Formula; Space group; Case; Functional; Remark; Result; experimental value
W3NbSe8; Pmm2; ε_[100] = -3%, uniaxial; PBE+D3(BJ); -; volume 19.7 Å³/atom; -
CdZnGa4O8; F-43m; +2.4% uniaxial strain along [110], other dimensions held; MACE-MPA-0+D3(BJ) (machine-learned potential); -; "energy relative to the unstrained cell 5.127 meV/atom; uniaxial stress, positive in tension 6.024 GPa"; -
In2Cu2S3Se; C2; ε_[010] = +0.5%, uniaxial; r²SCANh+D4; -; calculated smallest direct gap 0.928 eV; CuInS1.5Se0.5 (alloy, I-42d): band gap = 1.3 eV (film, spray pyrolysis)
VTaLi2O6; R3; -; LDA; -; volume 9.6 Å³/atom; -
PbSn; I-4m2; -; PET-MAD-S 1.6 (machine-learned potential); -; lowest optical phonon at the zone centre (negative if imaginary) 29.08 cm⁻¹; -
Li2Ca; I4/mmm; -; PET-OMAD-S (machine-learned potential); -; volume 27.0 Å³/atom; Li2Ca (Fd-3m): volume = 28.94 Å³/atom (diffraction)
dicopper sulfide; Pn-3m; -; GW (G₀W₀@PBE); -; calculated smallest direct gap 1.693 eV; Cu2S (γ): smallest direct gap = 1.83 eV (film, 300 K, transmission and reflection)
InAuO2; P3m1; -; PBEsol; -; "density of states within about 0.2 eV of the Fermi level 0.394 states/eV per atom; mean Fermi velocity 2.607 10⁵ m/s"; -
V4SrCs2O12; P4/mmm; ε_[001] = +1.5%, uniaxial; AM05; -; mean electron mass 2.29 m_e; -
AgNb; P4/nmm; biaxial ε_∥ = +1%, (001) plane; r2SCAN; -; "density of states within about 0.2 eV of the Fermi level 0.714 states/eV per atom; mean Fermi velocity 4.252 10⁵ m/s; energy relative to the unstrained cell 2.360 meV/atom; mean in-plane stress, positive in tension 2.210 GPa"; -
Mg4SSe2Te; Cm; -; r2SCAN; doubtful; hole mass (harmonic mean over directions) 0.687 m_e; -
Hg2Mg2S3Se; P3m1; -; r2SCAN; -; hole mass (harmonic mean over directions) 0.321 m_e; -